Computed values

HSE06+D3(BJ) run on Sb2O3 (space group P21/c) finished: computed energy band gap = 3.40 eV; vs lab value: Sb2O3 (senarmontite, Fd-3m): band gap 4.2 eV
r2SCAN run on Cs₂PoBr₅Cl (space group I4mm, No. 107) finished: cell volume per atom = 37.9 Å^3/atom
HSEsol+SOC run on V₂CSi (space group Pmn2₁, No. 31), using the Mo₂CSi cell parameters finished: electronic density of states near the Fermi level (within about 0.2 eV) = 0.358 states/eV per atom
PET-OMat-S+D3(BJ) (machine-learned potential) run on Y₂H₂ClI₃ (space group P3m1, No. 156) finished: cell volume per atom = 24.1 Å^3/atom
MN15-L run on MgO2 (space group Pa-3), +1.5% uniaxial strain along [001] finished: computed energy band gap = 5.53 eV; vs lab value: MgO2 (Pa-3): optical gap 4.41 eV (nanostructure, UV-Vis absorption)
PBEsol run on CaTlAlS₄ (space group Cmcm, No. 63) finished: wavenumber of the lowest-lying optical phonon at the Brillouin zone centre (negative if imaginary) = -32.70 cm^-1
MGGAC run on MgAg₂GeS₄ (space group P-42m, No. 111) finished: direction-averaged hole mass mh (harmonic mean) = 1.526 m_0
PBEsol run on Ta3Sn (space group Pm-3n), -1.5% uniaxial strain along [111] (remark: without LO-TO splitting) finished: highest optical phonon frequency at Γ = 191 cm^-1
MACE-MPA-0 (machine-learned potential) run on TiPdCu2 (space group Pmmn) (remark: without LO-TO splitting) finished: highest optical phonon frequency at Γ = 239 cm^-1
BEEF-vdW run on Ca₂SeH₂ (space group P-3m1, No. 164) finished: bulk modulus = 41 GPa
PET-OMAD-S (machine-learned potential) run on LaYIn2Sc4Te4 (space group I4mm) finished: cell volume per atom = 26.1 Å^3/atom
PBEsol run on Ge₄Si₃C (space group P3m1, No. 156) finished: formation energy per atom = 0.33 eV per atom
r²SCAN+D3(BJ) run on Sb₂Se₂Te (space group R3m, No. 160), -1% [0001] uniaxial strain finished: mean transverse normal strain = 0.192 %
optB88-vdW run on Mg2Pd3Sb (space group C2/m) finished: computed energy band gap = 0.00 eV
PET-OMAD-S (machine-learned potential) run on Cs₃TaS₂Se₂ (space group Fmm2, No. 42) (remark: without LO-TO splitting) finished: highest optical phonon frequency at Γ = 428 cm^-1
SevenNet-0 (machine-learned potential) run on AuZrAsO₅ (space group C2/c, No. 15) finished: cell volume per atom = 15.4 Å^3/atom